Task: estimate the r2SCAN meta-GGA result for Zr₃TaCN₃ (Amm2).
Answer: V/N 11.9 Å³/atom

Q: What does DFT-LDA give for WO₂ (Fm-3m)?
A: The V/N is 9.4 Å³/atom.
In experiments on WO2 (P21/c), the volume is 11.09 Å³/atom (diffraction).

Q: What does r2SCAN meta-GGA give for Ag₂ZnSiO₄ (I-42m)?
A: The V/N is 12.8 Å³/atom.
Measurements on Ag2ZnSiO4 (Pc) find a volume of 12.98 Å³/atom (diffraction).

Task: estimate the HSE06 hybrid DFT result for Sc₂ZnAg (Fm-3m).
Answer: V/N 19.6 Å³/atom

Q: What does HSE06 hybrid DFT give for GaAlB₃N₅ (R3m)?
A: The V/N is 7.8 Å³/atom.

Q: What does r²SCAN+D3(BJ) give for Mg3Zn3HfO8 (C2/m)?
A: The V/N is 10.4 Å³/atom.

Q: What does HSE06 hybrid DFT give for monoclinic ZnMoO₄ (uniaxial strain ε = -1.5% along [001])?
A: The V/N is 11.0 Å³/atom.
When unstrained ZnMoO4 (P-1) is measured, the volume is 14.27 Å³/atom (diffraction).

Q: What does r2SCAN meta-GGA give for ordered FrCs₁.₅Na₀.₅H₃ (Cm)?
A: The V/N is 29.6 Å³/atom.

Task: estimate the MACE-MPA-0 (machine-learned potential) result for Au3SnBiSb (Cmcm).
Answer: V/N 24.9 Å³/atom

Q: What does r2SCAN meta-GGA give for Te (Pm-3m) (remark: doubtful: two programs disagree under PBEsol)?
A: The V/N is 32.4 Å³/atom.
Experiment gives Te (P3121) a volume of 33.99 Å³/atom (diffraction).

Task: estimate the r2SCAN meta-GGA result for PbMg₄S₃Se₂ (C2/m).
Answer: V/N 20.7 Å³/atom

Task: estimate the r²SCAN+D3(BJ) result for Hf₃SSe₅ (R3).
Answer: V/N 24.8 Å³/atom

Task: estimate the r2SCAN meta-GGA result for ordered In₀.₅Al₀.₅As₀.₇₅Sb₀.₂₅ (Amm2).
Answer: V/N 27.1 Å³/atom

Q: What does HSE06 hybrid DFT give for HfFe4Pd (F-43m)?
A: The V/N is 14.3 Å³/atom.

Q: What does SevenNet-0+D3(BJ) (machine-learned potential) give for Cd2HgSeS2 (Imm2)?
A: The V/N is 26.6 Å³/atom.

Task: estimate the SevenNet-l3i5 (machine-learned potential) result for Sr₂PtH₄ (I4/mmm) (+2% (001) biaxial strain).
Answer: V/N 15.4 Å³/atom

Task: estimate the GGA-PBEsol result for RbBrF (I4/mmm).
Answer: V/N 26.2 Å³/atom

Q: What does PET-OMat-S (machine-learned potential) give for MoP₂ (C2/m) (-3% (001) biaxial strain)?
A: The V/N is 14.2 Å³/atom.

Task: estimate the r2SCAN meta-GGA result for BaLa₂SnO₆ (R3) (uniaxial strain ε = -1.5% along [0001]).
Answer: V/N 16.8 Å³/atom

Task: estimate the PET-OMAD-S (machine-learned potential) result for RuPt₂Au (P4/mmm).
Answer: V/N 15.0 Å³/atom

Task: estimate the PET-MAD-S 1.6 (machine-learned potential) result for cubic Na3Sb (Fm-3m) (+2.25% biaxial strain in the (001) plane).
Answer: V/N 26.0 Å³/atom
Experiment gives unstrained Na3Sb (P63/mmc) a volume of 29.48 Å³/atom (diffraction).

Task: estimate the GGA-PBEsol result for AuGaS₂ (I-42d).
Answer: V/N 21.2 Å³/atom

Q: What does rMS-RPBEl give for LaLuPS (R3m)?
A: The V/N is 23.4 Å³/atom.

Q: What does GGA-PBEsol give for cubic BAs (F-43m) (+3% uniaxial strain along [001])?
A: The V/N is 13.9 Å³/atom.
When unstrained BAs (F-43m) is measured, the volume is 13.63 Å³/atom (diffraction).